compound & space group & case & experiment & theory & result \\
\hline
zinc blende cadmium(II) selenide & - & neutral interstitial O (O$_{\mathrm{i}}$), 32-atom cell & undoped CdSe (zincblende, F-43m): band gap 1.7 eV (300 K) & r2SCAN0 & computed widest gap in the density of states around E$_F$ 2.419 eV; computed electronic gap between occupied and empty levels 2.419 eV \\
ordered Ge$_{0.8}$Si$_{0.2}$ & R$\bar{3}$m & - & Ge0.8Si0.2 (diamond, random alloy, Fd-3m): band gap 0.85 eV (300 K) & r2SCAN+rVV10 & computed widest gap in the density of states around E$_F$ 0.667 eV; computed electronic gap between occupied and empty levels 0.667 eV \\
copper monoxide & - & (101)-oriented film, about 8 Å thick, with Se for the outermost O & - & DFT-LDA & magnetization M 0.00 Bohr magnetons per atom \\
ordered Sn$_{0.5}$Ge$_{0.25}$Si$_{0.25}$ & P3m1 & neutral missing Ge atom (V$_{\mathrm{Ge}}$) (next to 4 Sn), 32-atom cell & - & optB88-vdW & DOS near E$_F$ (about ±0.4 eV) 0.260 states/eV per atom \\